Simulation summary

RaOs4Sb12 (Im-3) was studied in PBEsol, at 300 K with vibrations, where its V(300 K) from PBEsol including phonons equals 24.28 A^3/atom. Within PBEsol, at 300 K with vibrations, CaB2C4 (Amm2) is found to have a V(300 K) from PBEsol including phonons of 11.33 A^3/atom. Within PBEsol, at 300 K with vibrations, YRh₂Si₂ (I4/mmm) is found to have a V(300 K) from PBEsol including phonons of 16.11 A^3/atom. HfZr (Pnma) was studied in PBEsol, at 300 K with vibrations, where its V(300 K) from PBEsol including phonons equals 22.18 A^3/atom. Within PBEsol, at 300 K with vibrations, AuAl₈ (Cmmm) is found to have a V(300 K) from PBEsol including phonons of 17.28 A^3/atom. Within PBEsol, at 300 K with vibrations, Sm₂O₂(CN₂) (P3̄m1) is found to have a V(300 K) from PBEsol including phonons of 14.89 A^3/atom. Within PBEsol, at 300 K with vibrations, Ti2ZnC (P63/mmc) is found to have a V(300 K) from PBEsol including phonons of 13.55 A^3/atom. Within PBEsol, at 300 K with vibrations, MoP2 (Cmc21) is found to have a V(300 K) from PBEsol including phonons of 14.46 A^3/atom. Within PBEsol, at 300 K with vibrations, KSm₂Hg₂Tl (P4/mmm) is found to have a V(300 K) from PBEsol including phonons of 29.37 A^3/atom. Within PBEsol, at 300 K with vibrations, Er₂NiGa₃ (Cm) is found to have a V(300 K) from PBEsol including phonons of 18.27 A^3/atom. Within PBEsol, at 300 K with vibrations, C15 LaNi₂ (Fd3̄m) is found to have a V(300 K) from PBEsol including phonons of 15.99 A^3/atom. Experiment gives it a volume of 16.80 Å³/atom (diffraction). Within PBEsol, at 300 K with vibrations, Dy₂NiAs₂ (R3̄m) is found to have a V(300 K) from PBEsol including phonons of 20.02 A^3/atom.